DFT results

r2SCAN+rVV10 gives C4H9PO4S in Pc, #7 a hole mass (harmonic mean over directions) of 1.734 m_e.

PBEsol gives ZnCu2GeS4 in Ama2, #40 (+0.75% biaxial strain in the (100) plane) a density of states within about 0.4 eV of the Fermi level of 0.310 states/eV per atom, an energy relative to the unstrained cell of 0.513 meV/atom and a mean in-plane stress, positive in tension of 0.634 GPa.

GW (G₀W₀@r2SCAN) predicts that C4H8N2O2S in P-1 has a computed smallest direct gap of 5.126 eV.

HLE17 gives KYO2 in P63/mmc (at 10 GPa) a computed smallest direct gap of 5.298 eV.

sX-LDA predicts that TiMgSi2O7 in C2, #5 has a computed smallest direct gap of 5.115 eV and a median energy of the optical transitions of 11.56 eV.

PET-OMat-S (machine-learned potential) gives Pd5Ba in F-43m, #216 (remark: without LO-TO splitting) a highest zone-center phonon frequency of 229 cm-1.

HSE12 predicts that MnFe3PtNi in Pmm2 (at 5 GPa) has a net magnetic moment of 2.36 μB/atom.

PBEsol gives Sc4Sb3Se in Cmmm, #65 (+0.5% biaxial strain in the (001) plane) a density of states within about 0.2 eV of the Fermi level of 0.323 states/eV per atom, an energy relative to the unstrained cell of 0.479 meV/atom and a mean in-plane stress, positive in tension of 0.698 GPa.

r²SCAN gives AlInCoSe4 in I-4, #82 a volume of 25.7 Å³/atom.

MACE-MPA-0 (machine-learned potential) predicts that Cd3Sn3S2Te4 in Pm, #6 has a volume of 30.4 Å³/atom.

TM gives AlMn3Cr2 in P4/mmm, #123 (+1.5% biaxial strain in the (100) plane) a density of states within about 0.2 eV of the Fermi level of 0.583 states/eV per atom and a mean in-plane stress, positive in tension of 8.980 GPa.

PBEsol gives Ga2CuFe in P4/mmm, #123 (+2.4% uniaxial strain along [001]) a density of states within about 0.2 eV of the Fermi level of 0.578 states/eV per atom, a mean Fermi velocity of 3.944 10⁵ m/s, a spin polarisation near the Fermi level of -41.16 %, a largest spin moment on one atom of 1.634 μB, a magnetocrystalline anisotropy (positive for an easy axis) of 0.052 meV/atom and a magnetocrystalline anisotropy per volume (positive for an easy axis) of 0.660 MJ/m³.

rev-vdW-DF2 gives montroydite (HgO) (-2.4% uniaxial strain along [010], other dimensions held) a mean electron effective mass of 1.13 m_e.

PBE0 gives Ba3ZnAs2O in P4/mmm (at 1 GPa) a computed band gap of 1.76 eV.

SevenNet-0 (machine-learned potential) predicts that Hf2CSb in P63/mmc has a bulk modulus of 123 GPa.

PET-OMat-S (machine-learned potential) gives MnO2 in Pnnm, #58 a volume of 9.8 Å³/atom. In experiments on MnO2 (P42/mnm), the volume is 9.21 Å³/atom (diffraction).

vdW-DF-cx predicts that tetradymite-type Sb2SeTe2 in R-3m has a volume of 31.0 Å³/atom. Experiment gives it a volume of 30.32 Å³/atom (302 K, diffraction).

PET-OMAD-S (machine-learned potential) predicts that Cd15Pt in P-6m2, #187 has a shear modulus (Hill average) of 14.84 GPa, a Young's modulus (Hill average) of 41.55 GPa, an elastic constant C11 of 84.96 GPa, an elastic constant C12 of 55.61 GPa, an elastic constant C13 of 64.26 GPa and an elastic constant C33 of 84.60 GPa.

PBEsol predicts that Ga4AlP2As3 in Imm2 (+2.4% biaxial strain in the (010) plane, other dimensions held) (remark: doubtful) has an extinction coefficient at 589 nm of 0.671.

vdW-DF-C09 predicts that TaPt2Pd in Pmmn (+1.6% biaxial strain in the (001) plane, other dimensions held) has a density of states within about 0.2 eV of the Fermi level of 0.457 states/eV per atom.

optB88-vdW predicts that PdCoZr4P2 in Pm, #6 (remark: doubtful: it includes the strain energy of another functional's geometry) has a formation energy of -0.97 eV/atom.

LDA gives Heusler-type Mn3Si (-0.5% uniaxial strain along [111]) a density of states within about 0.2 eV of the Fermi level of 1.218 states/eV per atom, a mean Fermi velocity of 1.726 10⁵ m/s, a spin polarisation near the Fermi level of 45.74 %, a largest spin moment on one atom of 1.604 μB, an energy relative to the unstrained cell of 0.308 meV/atom and a uniaxial stress, positive in tension of -1.848 GPa. In the lab, unstrained Mn3Si (DO3, Fm-3m) shows an ordered moment of 1.72 μB (for Mn, B site).

r2SCAN+rVV10 gives Bi2Sn8AsP3 in Pm, #6 a volume of 25.8 Å³/atom.

HSEsol+SOC gives MnNb2 in I4/mmm, #139 a density of states within about 0.2 eV of the Fermi level of 0.360 states/eV per atom and a mean Fermi velocity of 6.921 10⁵ m/s.